First-principles data

We ran r2SCAN+D3(BJ) on SiTeS4 in No. 10 and found that its density is 3.658 g/cm³, its mean distance to the nearest neighbour is 2.384 Å, its lattice constant a is 5.872 Å, its lattice constant b is 3.485 Å, its lattice constant c is 6.299 Å and its β of the conventional cell is 91.32 °.
When Al3Ga4N7 in No. 160 is calculated with DFT-r2SCAN, the density is 4.951 g/cm³, the mean distance to the nearest neighbour is 1.913 Å, the lattice constant a is 3.142 Å, the lattice constant c is 53.90 Å and the mean distance from the N site to its 4 nearest neighbours is 1.924 Å.
When Cu4Sc2Mg2B in No. 139 is calculated with DFT-r2SCAN, the density is 4.880 g/cm³, the mean distance to the nearest neighbour is 2.233 Å, the lattice constant a is 6.151 Å, the lattice constant c is 7.258 Å and the mean distance from the Cu site to its first shell of neighbours is 1.973 Å.
We ran DFT-r2SCAN on GaVO4 in Cmcm and found that its density is 4.462 g/cm³, its mean distance to the nearest neighbour is 1.747 Å, its lattice constant a is 5.577 Å, its lattice constant b is 8.193 Å, its lattice constant c is 6.017 Å and its mean distance from the Ga site to its 6 nearest neighbours is 1.984 Å.
When Zn2CdCs2O4 in No. 12 is calculated with DFT-HSE06, the density is 5.946 g/cm³, the mean distance to the nearest neighbour is 2.245 Å, the lattice constant a is 14.41 Å, the lattice constant b is 3.466 Å, the lattice constant c is 6.648 Å and the β of the conventional cell is 105.5 °.
When InHfTaC in No. 187 is calculated with DFT-r2SCAN, the density is 12.34 g/cm³, the mean distance to the nearest neighbour is 2.431 Å, the lattice constant a is 3.202 Å, the lattice constant c is 14.74 Å and the mean distance from the Hf site to its 3 nearest neighbours is 2.246 Å.
We ran DFT-HSE06 on Al2Ga2AsP2Sb in No. 35 and found that its density is 4.066 g/cm³, its mean distance to the nearest neighbour is 2.437 Å, its lattice constant a is 8.048 Å, its lattice constant b is 8.052 Å, its lattice constant c is 5.697 Å and its mean distance from As to its 4 nearest neighbours is 2.471 Å.
We ran DFT-r2SCAN on baddeleyite-type NbNO and found that its density is 6.347 g/cm³, its mean distance to the nearest neighbour is 2.008 Å, its lattice constant a is 4.982 Å, its lattice constant b is 5.040 Å, its lattice constant c is 5.197 Å and its β of the conventional cell is 99.73 °. Experiment gives it a = 4.97, b = 5.033, c = 5.193 Å (298 K, X-ray diffraction, on the paper's own axes).
We ran DFT-r2SCAN on PbGe9 in No. 119 and found that its density is 5.836 g/cm³, its mean distance to the nearest neighbour is 2.496 Å, its lattice constant a is 4.096 Å, its lattice constant c is 29.20 Å and its mean distance from the Pb site to its 4 nearest neighbours is 2.667 Å.
We ran r2SCAN+D3(BJ) on Ge3Sn2S5Se5 in No. 156 and found that its density is 4.947 g/cm³, its mean distance to the nearest neighbour is 2.540 Å, its lattice constant a is 3.601 Å, its lattice constant c is 30.19 Å and its mean distance from the Ge site to its 6 nearest neighbours is 2.512 Å.
We ran DFT-r2SCAN on AlIn2NSb2 in No. 156 and found that its density is 5.481 g/cm³, its mean distance to the nearest neighbour is 2.380 Å, its lattice constant a is 4.168 Å, its lattice constant c is 10.35 Å and its mean distance from the N site to its 4 nearest neighbours is 2.307 Å.
When rock salt yttrium nitride in No. 225 ((001) in-plane biaxial strain of +1%) is calculated with DFT-HSE06, the density is 5.791 g/cm³, the mean distance to the nearest neighbour is 2.428 Å, the shortest distance from Y to its first shell of neighbours is 2.428 Å, the longest distance from Y to its first shell of neighbours is 2.465 Å and the strain normal to the (001) plane is -0.527 %. When unstrained YN (Fm-3m) is measured, the density is 5.89 g/cm³ (X-ray density).
When ε-FeSi-type nickel monosilicide ((001) in-plane biaxial strain of -2%) is calculated with DFT-r2SCAN, the density is 6.537 g/cm³, the mean distance to the nearest neighbour is 2.333 Å, the shortest distance from Si to its first shell of neighbours is 2.333 Å, the longest distance from Si to its first shell of neighbours is 2.441 Å and the strain normal to the (001) plane is 3.146 %. Experiment gives unstrained NiSi (B31 (MnP type), Pnma) a density of 5.86 g/cm³.
When YSc3O6 in No. 148 is calculated with DFT-r2SCAN, the density is 4.167 g/cm³, the mean distance to the nearest neighbour is 2.070 Å, the lattice constant a is 9.045 Å, the lattice constant c is 10.79 Å and the mean distance from the Y site to its 6 nearest neighbours is 2.213 Å.
When Na4GaI3Cl2 in Cm is calculated with DFT-r2SCAN, the density is 3.414 g/cm³, the mean distance to the nearest neighbour is 2.965 Å, the lattice constant a is 14.55 Å, the lattice constant b is 4.350 Å, the lattice constant c is 10.84 Å and the β of the conventional cell is 119.6 °.
When Ru4LaCaP4 in No. 65 is calculated with DFT-r2SCAN, the density is 6.800 g/cm³, the mean distance to the nearest neighbour is 2.496 Å, the lattice constant a is 5.702 Å, the lattice constant b is 10.63 Å, the lattice constant c is 5.699 Å and the mean distance from Ca to its 16 nearest neighbours is 3.280 Å.